Computed values

W2CoAl5 [P4/mmm], +1% axial strain in the [100] direction / DFT-PBEsol / calculated bandgap energy 0.00 eV
Al4P2AsSb [Pmm2] / SCAN / calculated bandgap energy 1.22 eV
BeZnS2 [P3m1], +1.5% biaxial strain in the (0001) plane / HSE06@PBE / calculated bandgap energy 4.26 eV
TaVN2 [Imm2], -3% axial strain in the [010] direction / DFT-PBE / calculated bandgap energy 0.00 eV
2H-GeC, wurtzite starting geometry / hybrid DFT (HSE06) / calculated bandgap energy 3.27 eV
15R-ZnS, P = 3 GPa / DFT-PBEsol / calculated bandgap energy 2.27 eV; vs measured: ZnS (phase not stated) at ambient pressure: band gap = 3.66 eV (direct, bulk)
MgTa2O6 [P42/mnm] / GLLB-SC / calculated bandgap energy 5.30 eV; vs measured: band gap = 4.28 eV (absorption edge in optical transmission)
Ga2Al3P5 [I-4m2], P = 6 GPa / hybrid DFT (HSE06) / calculated bandgap energy 2.16 eV